PET-OMat-S (machine-learned potential) run on K4CuCrS4 (space group I222), +2% biaxial strain in the (001) plane finished: atomic volume = 27.1 Å³ per atom
GFN1-xTB (tight binding) run on TaSi4C3Ge2 (space group P3m1), at 1 GPa finished: atomic volume = 14.4 Å³ per atom
r2SCAN run on 3C-SiC (space group F-43m) finished: atomic volume = 10.4 Å³ per atom; vs measured: volume 10.35 Å³/atom (diffraction)
GFN1-xTB (tight binding) run on RuCo3Si8 (space group C2/m) finished: atomic volume = 14.4 Å³ per atom
rev-vdW-DF2 run on Sb2RuCoO6 (space group P4mm), pressurized to 2 GPa finished: atomic volume = 12.3 Å³ per atom
PBE+D3(BJ) run on rhombohedral SbI3 (space group R-3) finished: atomic volume = 40.3 Å³ per atom; vs measured: volume 42.20 Å³/atom (diffraction)
MACE-MPA-0+D3(BJ) (machine-learned potential) run on Ga3Al2AsSb4 (space group Cm), (001)-plane biaxial strain: -2% finished: atomic volume = 26.9 Å³ per atom
r2SCAN+rVV10 run on GeSi3C4 (space group Pmm2) finished: atomic volume = 11.3 Å³ per atom
PBE run on LuGaGe (space group Imma) finished: atomic volume = 19.8 Å³ per atom
PBE run on columbite TiO2 finished: atomic volume = 10.5 Å³ per atom; vs measured: TiO2 (P42/mnm): volume 10.40 Å³/atom (diffraction)
PBEsol run on TlNaNiF4 (space group I4mm) finished: atomic volume = 14.5 Å³ per atom
PET-OMat-S (machine-learned potential) run on CaMgNH (space group I41md) finished: atomic volume = 13.6 Å³ per atom
PBE run on HfZrTa2O8 (space group P-4m2) finished: atomic volume = 11.0 Å³ per atom
MEAM (force field) run on FeCoNi (space group Imm2), +3% uniaxial strain along [010] finished: atomic volume = 11.4 Å³ per atom
r2SCAN+rVV10 run on AlPb2TaO6 (space group Amm2) finished: atomic volume = 12.1 Å³ per atom
MACE-MPA-0 (machine-learned potential) run on NiCuAl6 (space group P-6m2), pressurized to 6 GPa finished: atomic volume = 14.2 Å³ per atom
PBEsol run on PdNi3Si2 (space group P-3m1) finished: atomic volume = 11.5 Å³ per atom
PBEsol run on Cs2SeBr6 (space group Fm-3m), -2.4% [111] uniaxial strain finished: atomic volume = 33.4 Å³ per atom
PBEsol run on HfCu (space group Pm-3m) finished: atomic volume = 16.4 Å³ per atom
PET-OMat-S (machine-learned potential) run on Ru2CoNiAl4 (space group R-3m), +3.6% [0001] uniaxial strain finished: atomic volume = 12.9 Å³ per atom
PET-MAD-S 1.6 (machine-learned potential) run on Ga5InN4As2 (space group P3m1) finished: atomic volume = 15.5 Å³ per atom
PBE run on Co3Cu3Cd2N2 (space group P-4m2), (001)-plane biaxial strain: +1.6% finished: atomic volume = 12.1 Å³ per atom
PBE run on CoNiGeSi (space group Pmn21), -0.75% [100] uniaxial strain finished: atomic volume = 12.7 Å³ per atom
SevenNet-l3i5 (machine-learned potential) run on W2RuPt (space group Pmm2) finished: atomic volume = 15.3 Å³ per atom
LDA run on rock-salt RbCl (space group Fm-3m) finished: atomic volume = 32.5 Å³ per atom; vs measured: volume 35.63 Å³/atom (diffraction)
PBEsol run on HfLiGe (space group I4/mmm) finished: atomic volume = 16.8 Å³ per atom
LDA run on Ag2ClF (space group P4/mmm) finished: atomic volume = 16.5 Å³ per atom
MACE-MPA-0 (machine-learned potential) run on NaBiTi2O6 (space group C2/m) finished: atomic volume = 15.9 Å³ per atom
PBEsol run on Ca2Cr2O5 (space group Pbam) (remark: not the ground state) finished: atomic volume = 11.4 Å³ per atom
PBEsol run on LiAg3O2 (space group R-3m), at 7.5 GPa finished: atomic volume = 14.4 Å³ per atom; vs measured: LiAg3O2 (Ibam) at ambient pressure: volume 14.10 Å³/atom (diffraction)
PET-OMat-S (machine-learned potential) run on Cs3RbCl4 (space group P4/mmm) finished: atomic volume = 36.0 Å³ per atom
PBE run on CoPd (space group Fd-3m) finished: atomic volume = 13.4 Å³ per atom